Calculated properties

At the HSE level, SrLaAgSe<sub>3</sub> [C2/m] ((010)-plane biaxial strain: -0.75%) shows a computed direct gap E<sub>g</sub>,dir of 1.781 eV, a strain energy per atom of 0.911 meV atom⁻¹ and an average of the two in-plane principal stresses (tension taken as positive) of -0.651 GPa.
At the GLLB-SC level, C<sub>4</sub>H<sub>5</sub>IN<sub>2</sub>O [P-1] (pressurized to 8 GPa) shows a computed direct gap E<sub>g</sub>,dir of 4.670 eV.
According to HSE06+D3(BJ), C<sub>5</sub>H<sub>4</sub>Br<sub>2</sub>OS<sub>2</sub> [C2/c] has a computed direct gap E<sub>g</sub>,dir of 3.674 eV.
At the r²SCAN level, InGa<sub>6</sub>As<sub>7</sub> [R3m] shows a computed direct gap E<sub>g</sub>,dir of 0.456 eV.
According to HSE, NaBiSn2O6 [C2/m] has a computed direct gap E<sub>g</sub>,dir of 3.586 eV and a directionally averaged hole effective mass (harmonic mean) of 1.941 m_0.
According to HSE, LaInMgTeSe2 [Pm] has a computed direct gap E<sub>g</sub>,dir of 2.181 eV.
At the GGA-PBEsol level, NaHSe [P2<sub>1</sub>/m] (applied [001]–[010] shear of +0.75%) shows a computed direct gap E<sub>g</sub>,dir of 2.343 eV.
At the GW (G₀W₀@HSE06) level, C4H11NO2S [Pmn21] shows a computed direct gap E<sub>g</sub>,dir of 9.853 eV.
According to HSE, Cu2HgGeSTe3 [Cm] (remark: doubtful) has a computed direct gap E<sub>g</sub>,dir of 0.502 eV.
According to HSE06+D3(BJ), C8H5BrN4 [P-1] (at 3 GPa) has a computed direct gap E<sub>g</sub>,dir of 3.546 eV.
According to RS-DDH, MgGeO<sub>3</sub> [Pnma] (at the lattice parameters of MgSiO<sub>3</sub>) has a computed direct gap E<sub>g</sub>,dir of 7.588 eV. In experiments on unstrained MgGeO3 (Pbca), the optical gap is 5.68 eV (polycrystal, 295 K, diffuse reflectance).
At the LAK level, In<sub>2</sub>ScB<sub>2</sub>N<sub>5</sub> [R3m] (at the lattice parameters of In<sub>2</sub>GaB<sub>2</sub>N<sub>5</sub>) shows a computed direct gap E<sub>g</sub>,dir of 1.736 eV.
At the GGA-PBEsol level, Li<sub>2</sub>Ta<sub>2</sub>SeO<sub>3</sub> [P3m1] shows a computed direct gap E<sub>g</sub>,dir of 1.191 eV.
At the evGW0@PBEsol level, C<sub>5</sub>H<sub>5</sub>ClIN [P2<sub>1</sub>/m] (uniaxial ε_[001] = -2.25%, ε<sub>⊥</sub> = 0) shows a computed direct gap E<sub>g</sub>,dir of 4.911 eV.
According to AM05, RbTaCl<sub>6</sub> [R-3m] has a computed direct gap E<sub>g</sub>,dir of 2.875 eV.
According to HSE, In<sub>3</sub>Ga<sub>5</sub>As<sub>7</sub>Sb [Pm] (at the lattice parameters of In<sub>3</sub>Ga<sub>5</sub>P<sub>7</sub>Sb) has a computed direct gap E<sub>g</sub>,dir of 0.355 eV.